First-principles data

HfTiS4 in P-3m1, neutral Hf interstitial, 24-atom cell / LDA / highest spin magnetic moment among all atomic sites: 0.001 μB
zinc-blende ZnS in F-43m, Br substituting for S, 6.25% Br / PBEsol / lattice parameter along the a axis: 5.411 angstrom / ⟨d$_{NN}$⟩ (dopant site, 4-fold coordination): 2.630 angstrom / change in average atomic volume: 3.155 %
GeSi5 in P-1 / PBE / calculated largest gap near E$_F$: 0.599 eV / calculated energy separation between the highest filled and lowest empty states: 0.599 eV
Sn$_3$Ge$_2$SiN$_8$ in Pm, neutral Sn vacancy (V$_{\mathrm{Sn}}$) (site 1 of 3), 28-atom supercell / r2SCAN / total spin moment per cell: 4 μB / highest spin magnetic moment among all atomic sites: 0.674 μB
GaSb, neutral Ga self-interstitial (Ga$_{\mathrm{i}}$), 32-atom supercell / PBE / calculated energy separation between the highest filled and lowest empty states: 0.000 eV
alpha-Ta, substitutional Nb dopant (Nb$_{\mathrm{Ta}}$), sublattice concentration 1/32 / PET-OMAD-S (machine-learned potential) / substitution energy E$_{sub}$: 0.00 eV
Sn$_2$SiGeO$_8$ in P1 / MACE-MPA-0+D3(BJ) (machine-learned potential) / θ$_D$ from elastic constants: 308.4 K
HfSiC$_2$ in R3m, neutral F at an interstitial site (F$_{\mathrm{i}}$), 28-atom supercell / PBEsol / greatest distance moved by any host atom: 0.091 angstrom
BiAgS$_2$ in R$\bar{3}$m / HSE06@PBE / calculated largest gap near E$_F$: 1.215 eV / calculated energy separation between the highest filled and lowest empty states: 1.215 eV; vs experiment: BiAgS2 (alloy, Fm-3m): band gap = 0.98 eV (295 K, UV-Vis-NIR absorption)
SnCu$_2$Ag in Cmcm, neutral Ag on the Cu site (Ag$_{\mathrm{Cu}}$), relative to the pure elements, supercell of 32 atoms / PET-MAD-S 1.6 (machine-learned potential) / energy of formation: 0.15 eV
HfN(11$\bar{2}$0) surface in P6$_3$mc, 6.9 Å thick film / PBEsol / DOS within ~0.2 eV of E$_F$: 0.467 states/eV per atom
NiPdV(110) surface in Imm2, 8.6 Å thick film / PBE / nearest-neighbor distance averaged over all atoms: 2.474 angstrom / distance between the top and bottom atomic planes of the slab: 6.531 angstrom / minimum interatomic distance: 2.417 angstrom
MoNbN$_2$ in P3m1, neutral Mo vacancy (V$_{\mathrm{Mo}}$) (site 1 of 2), 32-atom supercell / r2SCAN / DOS within ~0.4 eV of E$_F$: 0.348 states/eV per atom
Mg$_2$SrN$_2$(11$\bar{2}$0) surface in P$\bar{3}$m1, 7.3 Å thick film / PET-OMAD-S (machine-learned potential) / γ$_{surf}$: 1.38 J m-2
MoSiC2 in R3m, B substituting for C (3-fold site), 1 in 14 / PBE / lattice parameter along the a axis: 3.139 angstrom / cell parameter along the c axis: 16.65 angstrom / ⟨d$_{NN}$⟩ (dopant site, 3-fold coordination): 1.975 angstrom / change in average atomic volume: 1.156 %
ordered Si$_{0.5}$Ge$_{0.5}$ in P3m1, Bi incorporated on the Ge sublattice (Bi$_{\mathrm{Ge}}$) (next to 4 Si), sublattice concentration 1/16 / PET-MAD-S 1.6 (machine-learned potential) / substitution energy E$_{sub}$: 1.50 eV
InBiSnTe$_4$ in R3m / PET-OMat-S (machine-learned potential) (remark: doubtful: it includes the strain energy of another functional's geometry) / formation energy: -0.25 eV atom⁻¹
ordered AlP$_{0.4}$As$_{0.6}$(11$\bar{2}$0) surface in R3m, 7.9 Å thick film / r2SCAN / γ$_{surf}$: 0.90 J m-2
GeSi$_2$ in P3m1, B incorporated on the Si sublattice (B$_{\mathrm{Si}}$) (next to 4 Si), sublattice concentration 1/36 / PBEsol (remark: doubtful) / substitution energy E$_{sub}$: 0.65 eV
PtSSe in P$\bar{3}$m1, free-standing 2D crystal, 1 ML / PET-OMat-S (machine-learned potential) (remark: doubtful: it includes the strain energy of another functional's geometry) / formation energy: -0.37 eV atom⁻¹
Sn$_4$TiS$_{10}$ in C2/m / LDA (remark: doubtful: the gap is so narrow that the bands may be inverted) / effective mass of electrons: 1.31 m₀
Al$_2$GaInO$_6$ in R3, Zn incorporated on the Ga sublattice (Zn$_{\mathrm{Ga}}$), sublattice concentration 1/4 / PBEsol / substitution energy E$_{sub}$: 2.99 eV
SiCO$_4$ in Cc / PBE (remark: doubtful) / effective mass of electrons: 1.35 m₀
CoB in Pnma, (001) surface, 3.9 Å film / LDA / DOS within ~0.2 eV of E$_F$: 1.124 states/eV per atom
HfTe$_2$ in P$\bar{3}$m1, neutral Te on the Hf site (Te$_{\mathrm{Hf}}$), 27-atom supercell / PBE / DOS within ~0.4 eV of E$_F$: 0.249 states/eV per atom
rock salt LiH(001) surface, 16.1 Å thick film / RPBE / γ$_{surf}$: 0.23 J m-2
PbMgAg$_2$Pt$_2$ in Imm2 / EAM (force field) (remark: doubtful: it relaxed to a cell whose proportions differ from the given one's by over 8%) / mean atomic volume: 18.8 Å3/atom
Nb$_2$CN in R$\bar{3}$m, Ti incorporated on the Nb sublattice (Ti$_{\mathrm{Nb}}$), doped with 7.14% titanium / r2SCAN / DOS within ~0.4 eV of E$_F$: 0.309 states/eV per atom
PtWTe$_4$ in P2$_1$/m / r2SCAN / calculated E$_g$: 0.00 eV
WO$_2$F$_2$ in Pmc2$_1$, free-standing 2D crystal, 1 ML / rev-vdW-DF2 / cleavage energy E$_{cl}$: 0.04 J m-2
hcp Ir / PBE / lattice parameter along the a axis: 2.745 angstrom / cell parameter along the c axis: 4.447 angstrom / theoretical density: 21.99 g cm⁻³ / nearest-neighbor distance averaged over all atoms: 2.731 angstrom / minimum interatomic distance: 2.731 angstrom; vs experiment: Ir (Fm-3m): density = 22.4 g/cm³ (from specific gravity)
alpha-SnO, Sb incorporated on the Sn sublattice (Sb$_{\mathrm{Sn}}$), sublattice concentration 1/16 / LDA (remark: doubtful: it includes the strain energy of another functional's geometry) / substitution energy E$_{sub}$: 1.10 eV